Computed values

r2SCAN+D3(BJ) run on Al3 B1 N4 in Cmc21, orthorhombic, neutral aluminum interstitial (Al_i), 32-atom cell, from the pure elements (remark: doubtful: it includes the strain energy of another functional's geometry) finished: formation energy = 5.72 eV
DFT-PBE run on w-BN in P63mc, (11-20) surface, 12.7 Å film finished: electron affinity = 2.67 eV; vs experiment: BN (cubic, F-43m): electron affinity -0.3 eV
DFT-r2SCAN run on Ti in Cmmm, orthorhombic, under +3% of biaxial strain in the (10-10) plane finished: density of states within about 0.4 eV of the Fermi level = 1.036 states/eV per atom
LAK run on monoclinic InSe in C2/m (remark: doubtful: it includes the strain energy of another functional's geometry) finished: formation energy = -0.63 eV/atom; vs experiment: InSe (phase not stated): formation enthalpy -28.2 kcal/mol (298 K, combustion calorimetry)
DFT-r2SCAN run on B2 Lu1, (11-20)-oriented film, about 10 Å thick finished: density of states within about 0.2 eV of the Fermi level = 0.382 states/eV per atom
DFT (LDA) run on Al1 C2 Ge1 Ti4 in P-6m2, hexagonal, substitutional silicon on the germanium site (Si_Ge), 1 in 4 finished: lattice constant a = 3.022 Å, lattice constant c = 13.13 Å, mean distance from the doped site to its 12 nearest neighbours = 2.855 Å, change in volume per atom = -0.346 %
DFT-PBEsol run on rock-salt HfN in Fm-3m, Sn substituting for Hf, 1 in 27 finished: density of states within about 0.4 eV of the Fermi level = 0.281 states/eV per atom
DFT-PBE run on Ge6 Nb1 Ta2 in C222, orthorhombic finished: lowest optical phonon at the zone centre (negative if imaginary) = 79.36 cm⁻¹
MACE-MPA-0 (machine-learned potential) run on Al2 Ga1 O6 Sc1 in R3, rhombohedral finished: volume = 9.8 Å³/atom
HSE06@PBE run on wurtz-stannite Li2CdSnS4, substitutional selenium on the sulfur site (Se_S) (site 2 of 3), 1 in 16 finished: computed widest gap near the Fermi level = 2.750 eV, computed gap between filled and empty levels = 2.750 eV; vs experiment: undoped Li2CdSnS4 (Pmn21): band gap 3.26 eV (powder, diffuse reflectance)
r2SCAN+D3(BJ) run on corundum-type Ga2O3 (0001) surface, 9.0 Å film (remark: doubtful: it includes the strain energy of another functional's geometry) finished: surface energy = 1.73 J/m2
DFT-PBEsol run on Ga1 In2 Li3 O6 in C2/m, monoclinic finished: mean electron effective mass = 0.35 m_e
DFT-PBEsol run on Li6 S3 Sb2 Se3 in P1, triclinic finished: mean electron effective mass = 0.62 m_e
DFT-r2SCAN run on Al1 O3 V1 (0001) surface in R-3, rhombohedral, 18.2 Å film finished: net magnetic moment = 0.40 μB/atom
DFT (LDA) run on rhombohedral WS2, nanosheet, 1 layer finished: cleavage energy = 0.20 J/m2
r2SCAN+SOC run on Au1 Ge1 Sc1 (11-20) surface in P63mc, hexagonal, 6.5 Å film finished: density of states within about 0.2 eV of the Fermi level = 0.631 states/eV per atom